Calculated properties

Task: estimate the WC result for NbMoSi4C6 in Pmm2.
Answer: average DOS within approximately ±0.4 eV of the Fermi level 0.302 states/eV per atom

Task: estimate the PET-OMat-S (machine-learned potential) result for Ag2CuAl in Imm2.
Answer: lowest zone-centre optic mode frequency (negative when imaginary) 29.65 cm⁻¹

Q: What does r²SCAN+D3(BJ)-ATM+SOC give for CaPd7 in Fm-3m?
A: The calculated bandgap is 0.00 eV.

Q: What does DFT-LDA give for NaRa2O6Br in Fm-3m (remark: doubtful: it includes the strain energy of another functional's geometry)?
A: The heat of formation is -1.78 eV per atom.

Q: What does GGA-PBEsol give for CsKS in R-3m?
A: The CBM effective mass is 0.35 m0.

Q: What does r²SCAN give for ordered CuGa0.5In1.5 in P-4m2?
A: The calculated bandgap is 0.00 eV.

Q: What does PET-OMAD-S (machine-learned potential) give for ordered AlAs0.4Sb0.6 in R-3m (ε_biax = -3% in the (11-20) plane)?
A: The volume is 20.2 Å^3/atom.

Task: estimate the GGA-PBEsol result for VW3 in P4/mmm.
Answer: average DOS within approximately ±0.2 eV of the Fermi level 0.388 states/eV per atom, average vF 7.207 10⁵ m/s, modulus of rigidity (Hill average) 133.3 GPa, Young's modulus (Voigt–Reuss–Hill average) 347.6 GPa, Drude plasma energy ħω_p averaged over directions 6.726 eV and ħω_p,ab 6.662 eV

Task: estimate the PET-OMat-S (machine-learned potential) result for Zr2RuIn in P4/mmm.
Answer: volume 20.2 Å^3/atom

Q: What does r²SCAN+SOC give for IrIn6 in P4/mmm (ε_biax = +1.5% in the (110) plane)?
A: The calculated bandgap is 0.00 eV.

Q: What does DFT-LDA give for NaHO in Cmc21?
A: The volume is 9.0 Å^3/atom.
In the lab, NaHO (P21/m) shows a volume of 10.98 Å³/atom (diffraction).

Q: What does optB86b-vdW give for TiNb3S5Se3 in P3m1?
A: The average DOS within approximately ±0.4 eV of the Fermi level is 0.520 states/eV per atom.